DFT results

Within r²SCAN, InIrZrMg (space group F-43m) (+3% (001) biaxial strain) (remark: without LO-TO splitting) is found to have a maximum zone-center phonon frequency (no LO-TO splitting) of 287 cm^-1.

SnPo (space group F-43m) was studied in PBEsol+SOC, where its ΔE_f equals 0.2 eV per atom.

ZnCaGe (space group P4/nmm) (fixed CaZnSn cell) was studied in HSEsol, where its N(E) within ~0.2 eV of E_F equals 0.147 states/eV per atom.

Within r2SCAN+SOC, Ti3W6AlTa2 (space group Imm2) is found to have a cell volume per atom of 16 Å^3/atom.

GaZnNb4C2 (space group P-6m2) was studied in rev-vdW-DF2 (remark: doubtful: it includes the strain energy of another functional's geometry), where its ΔE_f equals -0.5 eV per atom.

Within HSE, MoZr2 (space group P-3m1) is found to have a ΔE_f of 0.1 eV per atom.

Within WC, SrLa2Se3 (space group P-3m1) is found to have a N(E) within ~0.2 eV of E_F of 0.454 states/eV per atom.

Within SCAN+rVV10, SnTe (space group Cmc21) is found to have a cell volume per atom of 32 Å^3/atom. Measurements on SnTe (Fm-3m) find a volume of 31.45 Å³/atom (diffraction).

Ga5PAsSb3 (space group R3m) (ε_[11-20] = +1.5%, uniaxial) was studied in PBE0, where its cell volume per atom equals 26 Å^3/atom.

Zn2Ru4ZrGe (space group P4/mmm) was studied in GGA-PBEsol, where its elastic stiffness c33 equals 301.8 GPa, its elastic stiffness c44 equals 116.2 GPa, its VRH Poisson's ratio equals 0.311, its longitudinal sound velocity v_l (polycrystalline) equals 5.734 km/s, its polycrystalline transverse sound velocity equals 3.002 km/s and its Debye temperature from elastic constants equals 413.6 K.

CuInSrS3 (space group Cmcm) was studied in LDA, where its polycrystalline transverse sound velocity equals 2.140 km/s and its Debye temperature from elastic constants equals 265.9 K.

Within optB88-vdW, Ga4IrPdLa2 (space group Amm2) is found to have a N(E) within ~0.2 eV of E_F of 0.627 states/eV per atom.